{"compound": "NiNb₂", "space_group": "Fmmm, no. 69", "method": "r²SCAN", "a-axis length [Å]": 3.555, "unit cell dimension b [Å]": 4.194, "lattice parameter c [Å]": 12.38, "ρ_calc [g/cm^3]": 8.796, "mean nearest-neighbour distance [Å]": 2.610}
{"compound": "ZnMgO₂", "space_group": "P4/mmm, no. 123", "system": "uniaxially strained by -1.5% along [110]", "method": "r²SCAN", "a-axis length [Å]": 2.986, "lattice parameter c [Å]": 4.255, "ρ_calc [g/cm^3]": 5.329, "mean nearest-neighbour distance [Å]": 2.090, "minimum first-shell distance around O [Å]": 2.090, "longest O–neighbour distance in the first coordination sphere [Å]": 2.132}
{"compound": "Ti3CoIr2Al6", "space_group": "Cmmm", "method": "r²SCAN", "a-axis length [Å]": 4.072, "unit cell dimension b [Å]": 12.21, "lattice parameter c [Å]": 6.993, "ρ_calc [g/cm^3]": 7.152, "mean nearest-neighbour distance [Å]": 2.590, "minimum first-shell distance around Ir [Å]": 2.517}
{"compound": "PtMnF₆", "space_group": "R3̄, no. 148", "method": "HSE06", "remark": "doubtful: two programs disagree under PBEsol", "a-axis length [Å]": 5.317, "lattice parameter c [Å]": 14.00, "experiment": "a = 5.09, c = 14.23 Å"}
{"compound": "Ga5PAs4", "space_group": "I-4m2", "system": "+0.8% biaxial strain in the (001) plane", "method": "HSE06", "a-axis length [Å]": 4.019, "lattice parameter c [Å]": 28.00, "ρ_calc [g/cm^3]": 4.988, "mean nearest-neighbour distance [Å]": 2.444, "minimum first-shell distance around Ga [Å]": 2.406, "longest Ga–neighbour distance in the first coordination sphere [Å]": 2.461}
{"compound": "Cd₅MgTe₆", "space_group": "C222, no. 21", "method": "HSE06", "a-axis length [Å]": 6.547, "unit cell dimension b [Å]": 19.64, "lattice parameter c [Å]": 6.546, "ρ_calc [g/cm^3]": 5.335, "mean nearest-neighbour distance [Å]": 2.824, "minimum first-shell distance around Cd [Å]": 2.840}
{"compound": "Al₂Se₅", "space_group": "I4/m, no. 87", "method": "r²SCAN", "a-axis length [Å]": 7.428, "lattice parameter c [Å]": 6.403, "ρ_calc [g/cm^3]": 4.219, "mean nearest-neighbour distance [Å]": 2.453, "Se–neighbour distance averaged over the 3 closest atoms [Å]": 2.537}
{"compound": "NbTaCSe₂", "space_group": "P3m1, no. 156", "method": "r²SCAN+D3(BJ)", "a-axis length [Å]": 3.317, "lattice parameter c [Å]": 9.013, "ρ_calc [g/cm^3]": 8.579, "mean nearest-neighbour distance [Å]": 2.384}
{"compound": "ScNb2Al", "space_group": "P4/mmm", "method": "r²SCAN", "a-axis length [Å]": 4.011, "lattice parameter c [Å]": 4.576, "ρ_calc [g/cm^3]": 5.813, "mean nearest-neighbour distance [Å]": 2.836}
{"compound": "W₂Nb₃", "space_group": "Fmmm, no. 69", "method": "r²SCAN", "a-axis length [Å]": 4.585, "unit cell dimension b [Å]": 4.574, "lattice parameter c [Å]": 16.25, "ρ_calc [g/cm^3]": 12.59, "mean nearest-neighbour distance [Å]": 2.782, "W–neighbour distance averaged over the 8 closest atoms [Å]": 2.793}
{"compound": "NiCoIr₂", "space_group": "C2/m, no. 12", "method": "r²SCAN", "a-axis length [Å]": 8.524, "unit cell dimension b [Å]": 2.647, "lattice parameter c [Å]": 4.612, "ρ_calc [g/cm^3]": 16.28, "mean nearest-neighbour distance [Å]": 2.586, "β (conventional cell) [°]": 100.2}
{"compound": "CaF₂", "space_group": "Fm3̄m, no. 225", "method": "r²SCAN", "a-axis length [Å]": 5.451, "ρ_calc [g/cm^3]": 3.201, "mean nearest-neighbour distance [Å]": 2.360, "Ca–neighbour distance averaged over the 8 closest atoms [Å]": 2.360, "experiment": "a = 5.463 Å (fluorite type), density = 3.181 g/cm³ (fcc)"}
{"compound": "Zn5S2SeTe2", "space_group": "Cm", "method": "HSE06", "a-axis length [Å]": 13.55, "unit cell dimension b [Å]": 4.084, "lattice parameter c [Å]": 9.976, "ρ_calc [g/cm^3]": 5.029, "mean nearest-neighbour distance [Å]": 2.427, "β (conventional cell) [°]": 119.8}
{"compound": "InCu₂Ba₂", "space_group": "Immm, no. 71", "method": "GGA-PBEsol", "a-axis length [Å]": 4.608, "unit cell dimension b [Å]": 5.902, "ρ_calc [g/cm^3]": 6.440}
{"compound": "Mo₃TiSi₂C₆", "space_group": "P3m1, no. 156", "system": "uniaxially strained by +0.75% along [0001]", "method": "r²SCAN", "a-axis length [Å]": 3.152, "lattice parameter c [Å]": 16.78, "ρ_calc [g/cm^3]": 5.338, "mean nearest-neighbour distance [Å]": 1.958, "minimum first-shell distance around Ti [Å]": 1.980, "longest Ti–neighbour distance in the first coordination sphere [Å]": 2.146}
{"compound": "BaCa4Cd", "space_group": "P4/mmm", "system": "+1.5% biaxial strain in the (001) plane", "method": "r²SCAN", "a-axis length [Å]": 4.048, "lattice parameter c [Å]": 15.24, "ρ_calc [g/cm^3]": 2.725, "mean nearest-neighbour distance [Å]": 3.665, "minimum first-shell distance around Cd [Å]": 3.364, "longest Cd–neighbour distance in the first coordination sphere [Å]": 3.364}
{"compound": "Al₆InN₇", "space_group": "R3m, no. 160", "system": "uniaxially strained by +0.5% along [0001]", "method": "r²SCAN", "a-axis length [Å]": 3.143, "lattice parameter c [Å]": 54.72, "ρ_calc [g/cm^3]": 3.987, "mean nearest-neighbour distance [Å]": 1.903, "minimum first-shell distance around Al [Å]": 1.862, "longest Al–neighbour distance in the first coordination sphere [Å]": 1.921}
{"compound": "BaSbAsO6", "space_group": "P312", "method": "HSE06", "a-axis length [Å]": 5.106, "lattice parameter c [Å]": 5.819, "ρ_calc [g/cm^3]": 5.434, "mean nearest-neighbour distance [Å]": 1.953, "minimum first-shell distance around O [Å]": 1.843, "longest O–neighbour distance in the first coordination sphere [Å]": 1.982}
{"compound": "Si₄C₃Ge", "space_group": "I4̄2m, no. 121", "method": "r²SCAN", "a-axis length [Å]": 4.664, "lattice parameter c [Å]": 9.226, "ρ_calc [g/cm^3]": 3.656, "mean nearest-neighbour distance [Å]": 1.967}
{"compound": "GaCo₂CrC", "space_group": "P4/mmm, no. 123", "method": "r²SCAN", "a-axis length [Å]": 3.768, "lattice parameter c [Å]": 3.818, "ρ_calc [g/cm^3]": 7.707, "mean nearest-neighbour distance [Å]": 2.045, "Co–neighbour distance averaged over the 2 closest atoms [Å]": 1.884}
{"compound": "WTiC2", "space_group": "R-3m", "method": "r²SCAN", "a-axis length [Å]": 3.059, "lattice parameter c [Å]": 15.09, "ρ_calc [g/cm^3]": 10.42, "mean nearest-neighbour distance [Å]": 2.166}
{"compound": "PtSrGe₃", "space_group": "Fmm2, no. 42", "method": "r²SCAN", "remark": "doubtful: the k-mesh, or the interpolation on it, may be too coarse", "a-axis length [Å]": 6.365, "unit cell dimension b [Å]": 6.412}
{"compound": "Y₂NiSiO₆", "space_group": "R3̄, no. 148", "method": "HSE06", "a-axis length [Å]": 5.328, "lattice parameter c [Å]": 12.50, "ρ_calc [g/cm^3]": 5.845, "mean nearest-neighbour distance [Å]": 1.896, "Y–neighbour distance averaged over the 3 closest atoms [Å]": 2.223}
{"compound": "Al₂In₃As₂Sb₃", "space_group": "R3m, no. 160", "method": "r²SCAN", "a-axis length [Å]": 4.386, "lattice parameter c [Å]": 54.13, "ρ_calc [g/cm^3]": 5.046, "mean nearest-neighbour distance [Å]": 2.653}
{"compound": "Sn₃AgAu₄", "space_group": "Pmm2, no. 25", "method": "r²SCAN", "a-axis length [Å]": 4.318, "ρ_calc [g/cm^3]": 11.70, "mean nearest-neighbour distance [Å]": 2.812}
{"compound": "Zn₂Mg₂Sr", "space_group": "C2/m, no. 12", "method": "GGA-PBEsol", "a-axis length [Å]": 11.29, "unit cell dimension b [Å]": 4.242, "lattice parameter c [Å]": 5.266, "ρ_calc [g/cm^3]": 3.639, "mean nearest-neighbour distance [Å]": 2.770, "β (conventional cell) [°]": 105.0}
{"compound": "Sn₂GeSi₅", "space_group": "P3m1, no. 156", "system": "biaxial ε_∥ = -0.8%, (0001) plane", "method": "r²SCAN", "a-axis length [Å]": 4.019, "lattice parameter c [Å]": 13.47, "ρ_calc [g/cm^3]": 3.969, "mean nearest-neighbour distance [Å]": 2.447, "minimum first-shell distance around Ge [Å]": 2.409, "longest Ge–neighbour distance in the first coordination sphere [Å]": 2.449}
{"compound": "rhombohedral ErOF", "method": "GGA-PBEsol", "a-axis length [Å]": 3.756, "lattice parameter c [Å]": 18.77, "ρ_calc [g/cm^3]": 8.786, "mean nearest-neighbour distance [Å]": 2.291, "experiment": "a = 3.782, c = 18.81 Å (rhombohedral, hexagonal axes); ErOF (phase not stated): density = 8.65 g/cm³"}
{"compound": "HfLaSbO₆", "space_group": "P312, no. 149", "method": "r²SCAN", "a-axis length [Å]": 5.394, "lattice parameter c [Å]": 5.153, "ρ_calc [g/cm^3]": 6.844, "mean nearest-neighbour distance [Å]": 2.056}
{"compound": "Cd2HgZnSe3S", "space_group": "Pmm2", "system": "+1.2% biaxial strain in the (001) plane", "method": "HSE06", "a-axis length [Å]": 4.244, "unit cell dimension b [Å]": 8.584, "lattice parameter c [Å]": 5.881, "ρ_calc [g/cm^3]": 5.888, "mean nearest-neighbour distance [Å]": 2.535, "minimum first-shell distance around Hg [Å]": 2.660}
{"compound": "WTa₅", "space_group": "P3̄m1, no. 164", "system": "pressurized to 8 GPa", "method": "r²SCAN", "a-axis length [Å]": 4.583, "lattice parameter c [Å]": 5.614, "ρ_calc [g/cm^3]": 17.70, "mean nearest-neighbour distance [Å]": 2.794, "minimum first-shell distance around Ta [Å]": 2.793, "longest Ta–neighbour distance in the first coordination sphere [Å]": 3.265}
{"compound": "Sc2GaAlN4", "space_group": "P4/mmm", "system": "at 4.5 GPa", "method": "HSE06", "a-axis length [Å]": 3.049, "lattice parameter c [Å]": 8.652, "ρ_calc [g/cm^3]": 5.010, "mean nearest-neighbour distance [Å]": 2.125, "minimum first-shell distance around Sc [Å]": 2.136, "longest Sc–neighbour distance in the first coordination sphere [Å]": 2.191}